Calculated properties

| formula | space group | measured | theory | remark | E_f [eV/atom] |
|---|---|---|---|---|---|
| YbAgGe | P-62m | - | revTPSS | - | -0.6 |
| HfAg | P4/nmm | - | revPBE+D3 | - | -0.1 |
| LuAu2 | I4/mmm | - | BEEF-vdW, with its ensemble's spread | - | -0.8 |
| L12 YPt3 | Pm-3m | formation enthalpy = -347.6 kJ/mol, or -0.9007 eV/atom (direct synthesis calorimetry) | PBEsol | - | -1.0 |
| NdFeO3 | Pnma | formation enthalpy = -1360 kJ/mol (compiled experimental thermochemistry) | vdW-DF2 | - | -2.7 |
| post-perovskite PtCaO3 | - | - | LDA | - | -2.0 |
| Rh3Th7 | P63mc | formation enthalpy = -757.3 kJ/mol (hexagonal, 298 K) | BEEF-vdW, with its ensemble's spread | - | -0.6 |
| VMgLiO4 | Cmcm | - | r2SCAN+D4 | - | -2.8 |
| Y5Si3 | P63/mcm | - | SCAN | - | -0.8 |
| argyrodite Ag8GeS6 | - | formation enthalpy = -310 kJ/mol (298 K, EMF) | PBEsol | it relaxed far from the starting structure | -0.1 |
| orthorhombic bismuth sulfide | - | formation enthalpy = -0.296 eV/atom (298 K) | PET-OMat (a learned potential that was trained on PBE), at its own relaxed structure and not DFT's | - | -0.3 |
| YbNaS2 | R-3m | - | HSE06, corrected for spin-orbit coupling | - | -1.9 |
| marcasite iron ditelluride | - | formation enthalpy = -17.2 kcal/mol, or -0.249 eV/atom (298 K) | rev-vdW-DF2 | - | -0.2 |
| zincblende copper(I) iodide | - | formation enthalpy = -67.8 kJ/mol (298.15 K) | r2SCAN+D3 | - | -0.1 |
| cadmium thiogallate (CdGa2S4) | - | - | r2SCAN0 | - | -0.9 |
| cotunnite (lead chloride) | - | formation enthalpy = -359.5 kJ/mol (at 298 K) | HSE06 | - | -1.2 |
| tetragonal cesium superoxide | - | formation enthalpy = -286 kJ/mol (298 K) | vdW-DF-cx | - | -1.0 |
| HoAu2 | I4/mmm | - | AM05 | - | -0.9 |
| Fe2P-type Pt2Ge | - | - | PBE | - | -0.3 |
| YNiC2 | Amm2 | - | r2SCAN | - | -0.4 |
| HgBa2S5 | Pnma | - | r2SCAN | - | -1.4 |
| A15 vanadium-gallium | - | - | PBEsol | - | -0.2 |
| InBa2SbSe5 | Cmc21 | - | rev-vdW-DF2 | - | -1.2 |
| pyrochlore neodymium zirconate | - | formation enthalpy = -4122 kJ/mol, or -3.8835 eV/atom (298 K) | BLYP | - | -3.6 |
| LuCd4O(BO3)3 | Cm | - | PBE+D3 | - | -2.0 |
| NaBO2 (sodium metaborate) | R-3c | formation enthalpy = -231.7 kcal/mol | MACE-MPA-0 (a learned potential that was trained on PBE), at its own relaxed structure and not DFT's | - | -2.2 |
| Fe2BaSe3 | Pnma | - | MS2 | - | -0.9 |
| antifluorite magnesium plumbide | - | formation enthalpy = -52.72 kJ/mol | LAK | - | 0.0 |
| IrSn2 | Fm-3m | - | HSE06 | - | -0.4 |
| alpha-NiS | P63/mmc | formation enthalpy = -92.8 kJ/mol (NiAs type, 298 K) | vdW-DF-cx | - | -0.4 |
| Ag2CrO4 (silver chromate) | Pnma | formation enthalpy = -712.1 kJ/mol, or -1.054 eV/atom (298 K) | BLYP | it relaxed far from the starting structure | -1.2 |
| cyanospinel potassium tetracyanozincate | - | formation enthalpy = -100 kJ/mol (298 K) | r2SCAN0 | - | -0.2 |